Calculated properties

| Compound | Space group | System | Functional | Remark | Result | experimental value |
|---|---|---|---|---|---|---|
| tetragonal Ca2ZnO2ClBr | #107 | - | DFT-r2SCAN | - | lowest zone-center optical phonon frequency (negative if imaginary) 84.06 cm-1; mean high-frequency relative permittivity 3.622; directionally averaged long-wavelength refractive index 1.903; birefringence Δn (ne − no) -0.002 | - |
| cubic CdLa3O | #221 | -1% uniaxial strain parallel to [110] | DFT-HSE06 | - | lowest zone-center optical phonon frequency (negative if imaginary) 73.04 cm-1 | - |
| tetragonal BaMgPtGe2 | #119 | - | PET-OMat-S (machine-learned potential) | - | lowest zone-center optical phonon frequency (negative if imaginary) 61.39 cm-1 | - |
| CaGaSi | Pmmm | on the lattice of SrGaSi | DFT-r2SCAN | - | D(E) averaged from about 0.2 eV below to about 0.2 eV above EF 0.344 states/eV per atom; unscreened plasma energy averaged over polarisation directions 4.019 eV; ρ0λ averaged over transport directions 20.76 10⁻¹⁶ Ω m² | - |
| VWIrCu | Pmmm | - | DFT-r2SCAN | - | λ 0.441; electronic MFP λe (T = 300 K) 7.075 nm | - |
| orthorhombic AgCNS | #58 | under biaxial strain of +0.75% in the (001) plane | DFT (LDA) | - | mean atomic volume 18.3 A^3/atom | unstrained AgCNS (Pnnm): volume 20.16 Å³/atom (diffraction) |
| orthorhombic Zn2Cd2SeTe3 | #38 | - | WC | - | calculated minimum direct band gap 0.339 eV | - |
| tetragonal ScAuAg | #107 | - | BEEF-vdW | - | D(E) averaged from about 0.4 eV below to about 0.4 eV above EF 0.414 states/eV per atom | - |
| MgZnO2 | P4/nmm | -1% biaxial strain in the (001) plane | DD-RSH-CAM | - | calculated band gap 5.40 eV | MgZnO2 (alloy, P63mc): band gap 4.5 eV (film) |
| tetragonal HfAu2In | #123 | - | SevenNet-l3i5 (machine-learned potential) | doubtful: it relaxed to a cell whose proportions differ from the given one's by over 8% | G_VRH 9.01 GPa; Hill-averaged Young's modulus 26.26 GPa; elastic stiffness coefficient c11 101.5 GPa; elastic stiffness coefficient c12 91.61 GPa; elastic stiffness coefficient c13 100.2 GPa; elastic stiffness coefficient c33 151.6 GPa | - |
| cubic MgScAuCu | #216 | - | vdW-DF | - | mean atomic volume 18.1 A^3/atom | - |
| monoclinic RbBr2 | #12 | - | DFT-HSE06 | - | calculated band gap 3.33 eV | - |
| rhombohedral Zn2STe | #160 | - | M06-SX | - | calculated minimum direct band gap 1.313 eV | - |
| tetragonal AgCo2BO4 | #121 | - | LAK | not the ground state | magnetization M 0.75 μB/atom | - |
| inverse Heusler Mn2RuSn | F-43m | - | PBEsol+DMFT | - | maximum long-time d-shell magnetic moment in the paramagnetic phase 3.647 Bohr magnetons; maximum equal-time d-shell moment 3.790 Bohr magnetons | - |
| triclinic RbAuS2O8 | #2 | - | DFT-HSE06 | - | calculated band gap 3.55 eV | - |